Calculations on V in Im-3m, no. 229 (at 1.5 GPa) with PET-MAD-S 1.6 (machine-learned potential) yield a cell volume per atom of 13.3 Å³ per atom. Measurements on V (Im-3m) at ambient pressure find a volume of 13.88 Å³/atom (diffraction).
With HSE06@PBE, we obtain for ordered In0.25Ga0.75Se in P3m1, no. 156 a theoretical energy band gap of 1.20 eV.
With PET-OMAD-S (machine-learned potential), we obtain for Nb4W2C3 in C2/m, no. 12 (remark: without LO-TO splitting) a highest Γ-point phonon frequency of 657 cm⁻¹.
With DFT (PBE), we obtain for ordered SrZr0.5Ti0.5O3 in P4mm, no. 99 an E_f of -3.19 eV atom⁻¹.
Calculations on PbV3O8 in Cmmm with DFT (PBEsol) yield a cell volume per atom of 10.8 Å³ per atom.
Calculations on a sheet of GeSnTe4 with DFT (PBEsol) yield a work function φ of 4.99 eV.
With r2SCAN+rVV10, we obtain for GaPbTe in R-3m, no. 166 (-1.5% biaxial (0001) strain at constant perpendicular cell length) a mean density of states in a window of roughly ±0.2 eV centred on EF of 0.462 states/eV per atom, an E_strained − E_unstrained of 3.394 meV atom⁻¹ and a mean in-plane stress σ∥ (positive = tensile) of -1.242 GPa.
With HSE06 hybrid DFT, we obtain for GeTi3O8 in C2, no. 5 a theoretical energy band gap of 5.10 eV.
Calculations on CsCl-type RuSi in Pm-3m with PET-OMat-S (machine-learned potential) (remark: without LO-TO splitting) yield a highest Γ-point phonon frequency of 231 cm⁻¹.
With SevenNet-l3i5 (machine-learned potential), we obtain for rocksalt NbC (same cell size and shape as NbN) a Voigt–Reuss–Hill shear modulus of 182.9 GPa, a modulus of elasticity (Hill average) of 466.7 GPa, a C11 of 763.4 GPa, a C12 of 139.3 GPa, a C44 of 125.9 GPa and a ν (Hill average) of 0.276. In experiments on unstrained NbC (Fm-3m), the shear modulus is 167 GPa (average shear modulus) and the Young's modulus is 580 GPa. In experiments on unstrained NbC (cubic, Fm-3m), the Poisson's ratio is 0.22 (293 K). In experiments on unstrained NbC (rock salt, Fm-3m), the C11 is 620 GPa (single crystal), the C12 is 200 GPa (single crystal) and the C44 is 150 GPa (single crystal).
Calculations on orthorhombic BaTiO3 with DFT (PBEsol) (remark: without LO-TO splitting) yield a highest Γ-point phonon frequency of 513 cm⁻¹. Measurements on it find a highest zone-centre phonon of 532 cm⁻¹ (Raman scattering).
With DFT (PBEsol), we obtain for BaZnCO3F2 in P63/m (+3% biaxial strain in the (10-10) plane) a lattice constant c of 10.07 Å, a crystal density of 4.856 g/cm³, an average nearest-neighbor distance of 1.747 Å, a shortest bond length from Zn to its first coordination sphere of 2.006 Å, a largest Zn–ligand distance in the first coordination shell of 2.032 Å and a relative change in the (10-10) interplanar spacing of -2.099 %. In the lab, unstrained BaZnCO3F2 (P63/m) shows a = 4.852, c = 9.854 Å (diffraction).